DFT results

* tetragonal AlLa3Y2 (space group P4/mmm, tetragonal): SevenNet-0 (machine-learned potential) average volume per atom 33 Å³ per atom
* monoclinic Zn3In3AsP2Te3 (space group Cm, monoclinic): vdW-DF2 average volume per atom 31 Å³ per atom
* tetragonal VPd (space group P4/mmm, tetragonal): rMS-RPBEl average volume per atom 14 Å³ per atom
* cubic chromium monogermanide (CrGe) (space group P2_13, cubic), biaxial ε_∥ = +1.5%, (001) plane: r2SCAN average volume per atom 14 Å³ per atom
* tetragonal BaCdW2O8 (space group I-4m2, tetragonal): PET-OMAD-S (machine-learned potential) average volume per atom 17 Å³ per atom
* monoclinic ScYO3 (space group P2_1/m, monoclinic): PBEsol average volume per atom 14 Å³ per atom
* tetragonal In4GeSb2Te (space group I-42m, tetragonal): r2SCAN average volume per atom 34 Å³ per atom
* orthorhombic IrPtAl2 (space group Cmme, orthorhombic): HISS average volume per atom 14 Å³ per atom
* tetragonal MgCu2PbTe4 (space group I-42m, tetragonal): r2SCAN average volume per atom 31 Å³ per atom
* tetragonal Hf2SnBi3 (space group P-4m2, tetragonal): r2SCAN average volume per atom 26 Å³ per atom
* monoclinic InGa3TeSeS2 (space group Cm, monoclinic): rVV10 average volume per atom 27 Å³ per atom
* IrPt3 (space group Pm-3m): PET-OMat-S (machine-learned potential) average volume per atom 15 Å³ per atom
* trigonal In2AlN3 (space group P3m1, trigonal), under uniaxial strain of -1% in the [0001] direction: SevenNet-0+D3(BJ) (machine-learned potential) average volume per atom 14 Å³ per atom
* rhombohedral CaAl2SnO6 (space group R3, rhombohedral): LDA average volume per atom 10 Å³ per atom
* monoclinic Rb2HfCl2I4 (space group C2/m, monoclinic), under uniaxial strain of +0.5% in the [100] direction: HSEsol average volume per atom 37 Å³ per atom
* hexagonal LaCu2Ga3 (space group P6/mmm, hexagonal): MACE-MPA-0 (machine-learned potential) average volume per atom 18 Å³ per atom
* tetragonal Cu2Sn (space group P4/nmm, tetragonal): PBEsol average volume per atom 15 Å³ per atom
* monoclinic Sn2Sb2Se5 (space group Cm, monoclinic): B3LYP average volume per atom 34 Å³ per atom
* monoclinic CuAlSeTe (space group Cc, monoclinic): PET-OMAD-S (machine-learned potential) average volume per atom 24 Å³ per atom
* rhombohedral HgHfBr6 (space group R-3, rhombohedral): r2SCAN average volume per atom 30 Å³ per atom
* tetragonal KNa2PO4 (space group I-42m, tetragonal): HSE06 average volume per atom 14 Å³ per atom
* rock-salt GaN (space group Fm-3m): HISS average volume per atom 9 Å³ per atom; vs experiment: GaN (P63mc): volume 11.52 Å³/atom (diffraction)
* monoclinic PbZn3TeSeS2 (space group Pm, monoclinic): PBEsol average volume per atom 25 Å³ per atom
* tetragonal Ba2NbO4 (space group I4/mmm, tetragonal): PBEsol average volume per atom 16 Å³ per atom